Computed values

formula & space group & system & functional & remark & result & expt. \\
\hline
Sn2Ge9Si & P3m1 & - & PET-MAD-S 1.6 (machine-learned potential) & - & mean atomic volume 24.7 Å³ per atom & - \\
C54 TiGe2 & Fddd & -2% biaxial strain in the (100) plane & MS-PBEl & - & mean density of states in a window of roughly ±0.2 eV centred on E$_F$ 0.325 states/eV per atom; strain energy 12.80 meV atom⁻¹; mean biaxial stress (tension positive) -6.688 GPa & - \\
ordered Cs$_{0.5}$Rb$_{0.5}$VN$_2$ & No. 216 & ε_[110] = -1%, uniaxial & r2SCAN meta-GGA & - & lowest zone-center optical phonon frequency (negative if imaginary) 39.40 1/cm & - \\
ordered In$_{0.25}$Al$_{0.75}$Sb & No. 25 & - & DFT (PBEsol) & - & mean atomic volume 30.4 Å³ per atom & - \\
ordered In$_{0.2}$Al$_{0.8}$P$_{0.6}$As$_{0.4}$ & No. 44 & (001) plane strained biaxially by -3.6% & HSE06 hybrid DFT & - & longest Al–X distance (X = first-shell neighbor) 2.433 angstrom; perpendicular strain ε$_⊥$ along the (001) normal 3.453 % & - \\
platinum phosphide PtP$_2$ & No. 15 & - & r2SCAN meta-GGA & - & mean atomic volume 16.9 Å³ per atom & PtP2 (Pa-3): volume = 15.40 Å³/atom (diffraction) \\
La$_6$InAgZn$_4$ intermetallic & No. 139 & ε_[001] = +2.4%, uniaxial & vdW-DF2 & - & mean density of states in a window of roughly ±0.4 eV centred on E$_F$ 1.127 states/eV per atom; strain energy 1.850 meV atom⁻¹; σ$_{uniaxial}$ (tensile > 0) 0.768 GPa & - \\
gold indium antimonide AuInSb & No. 129 & - & DFT (PBEsol) & - & enthalpy of formation -0.10 eV atom⁻¹ & - \\
cadmium mercury telluride Cd$_2$HgTe$_3$ & No. 156 & - & vdW-DF3-opt1 & - & calculated band gap 0.00 eV & - \\
delafossite CoO$_2$Pd & No. 166 & (10$\bar{1}$0) plane strained biaxially by -0.8% & PET-OMat-S (machine-learned potential) & without LO-TO splitting & highest-frequency Γ mode without LO–TO splitting 698 1/cm & unstrained CoO2Pd (delafossite, R-3m): highest zone-centre phonon = 730 cm⁻¹ (single crystal) \\
titanium aluminum carbide TiAlC$_2$ & No. 123 & using the HfAlC$_2$ cell parameters & DFT (PBEsol) & without LO-TO splitting & highest-frequency Γ mode without LO–TO splitting 510 1/cm & - \\
Sr$_2$RuGa intermetallic & No. 160 & pressurized to 3 GPa & DFT (PBEsol) & - & calculated band gap 0.00 eV & - \\
Al$_3$AsN$_2$ & No. 156 & using the Al$_3$N$_2$P cell parameters & DFT (PBEsol) & without LO-TO splitting & highest-frequency Γ mode without LO–TO splitting 751 1/cm & - \\
ordered Ti$_{0.5}$Zr$_{0.5}$GeSi & No. 22 & - & r²SCAN+SOC & - & mean density of states in a window of roughly ±0.2 eV centred on E$_F$ 0.340 states/eV per atom & - \\
magnesium niobium selenide Mg$_2$Nb$_2$Se$_7$ & No. 12 & - & r²SCAN+rVV10 & - & enthalpy of formation -0.83 eV atom⁻¹ & - \\
CsRb3Te4 & Pm & - & r2SCAN meta-GGA & - & electron effective mass 0.96 m₀ & - \\
YPt5 & F-43m & - & DFT (PBEsol) & - & calculated band gap 0.00 eV & - \\
cesium technetium fluoride CsTcF$_6$ & No. 225 & - & rSCAN & - & mean atomic volume 28.6 Å³ per atom & - \\
strontium iridium gold carbide Sr$_2$IrAuC & No. 123 & - & DFT-LDA & - & mean density of states in a window of roughly ±0.2 eV centred on E$_F$ 0.347 states/eV per atom & - \\
scandium hafnium oxide ScHfO$_2$ & No. 194 & - & r²SCAN+rVV10 & - & mean density of states in a window of roughly ±0.2 eV centred on E$_F$ 0.409 states/eV per atom & - \\
RuRh$_7$ intermetallic & No. 225 & using the RuPt$_7$ cell parameters & HSE06 hybrid DFT & - & calculated band gap 0.00 eV & - \\
BaAuIn intermetallic & No. 187 & - & HSE06 hybrid DFT & - & lowest zone-center optical phonon frequency (negative if imaginary) 67.27 1/cm & - \\
Cu$_2$FeS$_4$Si & No. 121 & - & r2SCAN meta-GGA & not the ground state; without LO-TO splitting & highest-frequency Γ mode without LO–TO splitting 492 1/cm & - \\
YSc4InN6 & Pm & - & PET-MAD-S 1.6 (machine-learned potential) & - & polycrystalline transverse sound velocity 4.976 km s⁻¹; θ$_D$ from elastic constants 712.5 K & - \\
Mo$_2$Al$_3$ intermetallic & No. 83 & - & MS-B86bl & - & calculated band gap 0.00 eV & - \\
delafossite AgInO$_2$ & - & (11$\bar{2}$0) plane strained biaxially by +1.6% & WC & doubtful: the gap is so narrow that the bands may be crossed or inverted & calculated band gap 0.13 eV & unstrained AgInO2 (α, delafossite, R-3m): band gap = 1.9 eV \\
zirconium hafnium tantalum nitride ZrHf$_2$TaN$_4$ & No. 10 & using the ZrTi$_2$TaN$_4$ cell parameters & HSE06 hybrid DFT & - & mean density of states in a window of roughly ±0.2 eV centred on E$_F$ 0.304 states/eV per atom & - \\
CrCuSe4 & P2/m & - & r2SCAN meta-GGA & - & mean density of states in a window of roughly ±0.4 eV centred on E$_F$ 0.236 states/eV per atom; Γ-point frequency of the computational cell's topmost phonon branch 279.2 1/cm; maximum spin magnetic moment on a single atom 2.926 Bohr magnetons & - \\
Cs2TiSe3 & Cmcm & -1% biaxial strain in the (010) plane & HSE06 hybrid DFT & - & calculated band gap 1.75 eV & - \\
TaNbV3 & Cm & at 6 GPa & optB86b-vdW & - & mean density of states in a window of roughly ±0.2 eV centred on E$_F$ 1.497 states/eV per atom & - \\
MgPb$_2$SSe$_2$ & No. 44 & under uniaxial strain of +1.5% in the [100] direction, other dimensions fixed & r2SCAN meta-GGA & - & average nearest-neighbor distance 2.855 angstrom; minimum first-shell distance around S 2.673 angstrom; longest S–X distance (X = first-shell neighbor) 3.127 angstrom & - \\
Al$_4$N$_3$P & No. 215 & - & HSE06 hybrid DFT & - & calculated band gap 0.60 eV & - \\